Simulation summary

Compound, Space group, Case, Method, Result, experiment
tetragonal MnCo3, P4/mmm, -, DFT-r2SCAN, density of states within about 0.4 eV of the Fermi level 1.022 states/eV per atom; largest spin moment on one atom 2.884 μB, "Co0.75Mn0.25 (alloy, Fm-3m): ordered moment 0.6 μB (for Co, average moment)"
rhombohedral TiNb3Ru8Al4, R-3m, +1.2% biaxial strain in the (0001) plane, DFT-PBEsol, "density of states within about 0.4 eV of the Fermi level 0.277 states/eV per atom; energy relative to the unstrained cell 4.985 meV/atom; mean in-plane stress, positive in tension 4.927 GPa", -